First-principles data

According to PET-OMAD-S (machine-learned potential), CuAu-ordered InGaSb2 has a shear modulus (Hill average) of 22.69 GPa, a Young's modulus (Hill average) of 57.79 GPa, a highest zone-centre vibration of the computed cell of 198.9 cm⁻¹, an energy of mixing from GaSb and InSb in the F-43m structure of 14.01 meV/atom, a Poisson's ratio (Hill average) of 0.273 and a longitudinal speed of sound in a polycrystal of 3.592 km/s.
At the PBEsol level, half-Heusler NbFeSb shows a shear modulus (Hill average) of 87.18 GPa, a Young's modulus (Hill average) of 225.9 GPa, an elastic constant C11 of 341.5 GPa, an elastic constant C12 of 105.2 GPa and an elastic constant C44 of 71.01 GPa.
At the PBEsol level, hexagonal InN (under 3 GPa) shows a shear modulus (Hill average) of 52.78 GPa, a Young's modulus (Hill average) of 141.6 GPa, an elastic constant C11 of 226.2 GPa, an elastic constant C12 of 121.5 GPa, an elastic constant C13 of 102.5 GPa and an elastic constant C33 of 233.9 GPa. Measurements on InN (P63mc) find a C11 of 225 GPa (film, grazing-incidence inelastic x-ray scattering), a C13 of 108 GPa (film, grazing-incidence inelastic x-ray scattering) and a C33 of 265 GPa (film, grazing-incidence inelastic x-ray scattering). Measurements on InN (wurtzite, P63mc) at ambient pressure find a C12 of 104 GPa (300 K).
At the PET-OMAD-S (machine-learned potential) level, HfAu2Al (Fm-3m) shows a shear modulus (Hill average) of 20.60 GPa, a Young's modulus (Hill average) of 59.01 GPa, an elastic constant C11 of 158.7 GPa, an elastic constant C12 of 138.7 GPa, an elastic constant C44 of 33.27 GPa and a Poisson's ratio (Hill average) of 0.432.